{"compound": "soda niter (NaNO3)", "system": "-3% biaxial strain in (0001), no Poisson relaxation", "method": "PBE+D3", "computed band gap [eV]": 2.80}
{"compound": "Na3PS4", "space_group": "I-43m", "method": "optB88-vdW", "volume [Å³/atom]": 21.2, "lab value": "Na3PS4 (P-421c): volume 21.44 Å³/atom (300 K, diffraction)"}
{"compound": "Bi4SnTe7", "space_group": "P-3m1", "system": "(0001) biaxial strain, ε = -0.75%", "method": "rev-vdW-DF2", "strain normal to the (0001) plane [%]": 0.815}
{"compound": "ZrHfS3Se", "space_group": "P3m1", "system": "-1% uniaxial deformation along [0001]", "method": "PBE+D3(BJ)", "remark": "without LO-TO splitting", "highest zone-center phonon frequency [cm-1]": 332}
{"compound": "GeSi2O6", "space_group": "C222", "system": "+1.6% uniaxial strain along [001], other dimensions held", "method": "GGA-PBE", "computed smallest direct gap [eV]": 4.387}
{"compound": "WTaSe4", "space_group": "P-3m1", "system": "(0001) biaxial strain, ε = +1%", "method": "r2SCAN+D3(BJ)", "strain normal to the (0001) plane [%]": -0.375}
{"compound": "TaBiBa2O6", "space_group": "P4/mmm", "system": "at the lattice parameters of Sr2BiTaO6", "method": "r²SCAN", "remark": "doubtful", "density of states within about 0.2 eV of the Fermi level [states/eV per atom]": 0.099}
{"compound": "AlHf6BSb", "space_group": "P-6", "system": "at the lattice parameters of Ti6AlBSb", "method": "GGA-PBE", "mean distance to the nearest neighbour [Å]": 2.573, "mean distance from the Hf site to its first shell of neighbours [Å]": 2.891}
{"compound": "zinc-blende MgSe", "space_group": "F-43m", "method": "GGA-PBE", "density [g/cm³]": 3.180, "mean distance to the nearest neighbour [Å]": 2.597, "lattice constant a [Å]": 5.997, "mean distance from the Mg site to its 4 nearest neighbours [Å]": 2.597, "lab value": "MgSe (rock salt, Fm-3m): density 4.2 g/cm³"}
{"compound": "Ni4ZrSrP4", "space_group": "C2/m", "system": "external pressure of 6 GPa", "method": "SevenNet-l3i5 (machine-learned potential)", "volume [Å³/atom]": 13.6}
{"compound": "Fe3P", "space_group": "I-4", "system": "-0.5% uniaxial strain along [001]", "method": "GGA-PBEsol", "lattice constant a [Å]": 8.911, "lattice constant c [Å]": 4.292, "density [g/cm³]": 7.737, "mean distance to the nearest neighbour [Å]": 2.228, "shortest distance from Fe to its first shell of neighbours [Å]": 2.210, "longest distance from Fe to its first shell of neighbours [Å]": 2.864, "lab value": "unstrained Fe3P (I-4): density 7.21 g/cm³ (X-ray); unstrained Fe3P (tetragonal, I-4): a = 9.1, c = 4.45 Å"}
{"compound": "MoWN2Cl2", "space_group": "P-6m2", "system": "external pressure of 5 GPa", "method": "PBE+D3(BJ)", "density of states within about 0.2 eV of the Fermi level [states/eV per atom]": 0.678}